Computed values

Q: What does r2SCAN+U give for monoclinic MoO$_5$P [Cc, no. 9]?
A: The magnetic moment is 0.00 μB/atom.

Task: estimate the AMSET without the carriers' screening of phonons (r2SCAN's bands fitted to HSE06's, with spin-orbit coupling) result for cubic cadmium telluride CdTe$_2$ [Pa$\bar{3}$, no. 205] (temperature: 600, bands: hse06, carriers: holes, doping: 19).
Answer: AMSET-predicted Seebeck coefficient α at n$_h$ = 10¹⁹ cm⁻³ and T = 600 K 399 uV/K, p-type PF_max (AMSET, 600 K) 24.9 μW/(cm K²), AMSET best-axis power factor S²σ at optimal hole doping at 600 K 24.9 μW/(cm K²), best-to-worst-axis S²σ ratio at 600 K from AMSET, at the hole concentration that maximises the best-axis S²σ 1.0 and maximum p-type thermoelectric figure of merit at 600 K (assumed κ$_L$) 0.86

Task: estimate the r2SCANh, of the electrons alone, at long wavelengths result for orthorhombic lithium niobium molybdenum oxide LiNbMoO$_6$ [Pbcn, no. 60].
Answer: birefringence 0.247 and n 2.135

Task: estimate the r2SCAN meta-GGA result for Pd2MoO4 [C2/c].
Answer: magnetic moment 0.00 μB/atom

Task: estimate the r2SCAN+U result for a (210)-oriented surface of gamma-nickel(II) orthosilicate (remark: may be polar).
Answer: surface energy γ 1.86 J/m^2

Task: estimate the Boltzmann equation in PET-MAD, on a structure that the potential relaxed and DFT didn't result for rhombohedral LaOPZn [R$\bar{3}$m, no. 166] (temperature: 300).
Answer: isotropic average of the lattice thermal conductivity κ$_l$ at 300 K from MLP-based BTE calculations 8.34 W/(m K), lattice contribution to the thermal conductivity at 300 K, maximum over all directions (Boltzmann transport, machine-learnt potential) 9.83 W/(m K), κ$_L$ along the lowest-κ direction at 300 K (MLIP, BTE) 5.37 W/(m K), max/min LTC anisotropy at 300 K (MLIP-BTE) 1.83, directionally averaged lattice thermal conductivity κ$_L$ of the isotopically pure crystal at 300 K from the phonon BTE with an ML potential 8.51 W/(m K) and mean relative phonon linewidth at 300 K (BTE, machine-learning potential) 2.27 %

Task: estimate the r2SCAN meta-GGA result for rhombohedral sodium silver aluminum fluoride Na$_5$AgAl$_2$F$_{12}$ [R3, no. 146].
Answer: calculated band gap 4.28 eV

When CdSe (phase not stated) is measured, the ionisation energy is 6.62 eV (photothreshold).
Task: estimate the r2SCAN meta-GGA result for a (100)-oriented surface of cubic CdSe (cadmium(II) selenide) [Pa$\bar{3}$, no. 205].
Answer: ionization potential (IP) 5.94 eV

Task: estimate the r2SCAN+U result for NiPdO3 [C2/m].
Answer: incompressibility 119 GPa

Task: estimate the r2SCAN+rVV10 result for cubic LiPo$_4$Te$_3$ [Pm$\bar{3}$m, no. 221].
Answer: magnetic moment 0.00 μB/atom

Task: estimate the isotropic Eliashberg theory in r2SCAN result for tetragonal molybdenum technetium silicide Mo$_4$TcSi$_3$ [I4/mcm, no. 140] (spin-orbit: if heavy).
Answer: superconducting T$_c$ within the isotropic approximation to Eliashberg theory 6.1 K

Experiment gives LaFeO3 (Pnma) a formation enthalpy of -1351 kJ/mol, or -2.801 eV/atom (compiled experimental thermochemistry).
Q: What does HSE06 hybrid DFT give for rhombohedral lanthanum orthoferrite [R$\bar{3}$c, no. 167]?
A: The E$_{form}$ is -2.73 eV/atom.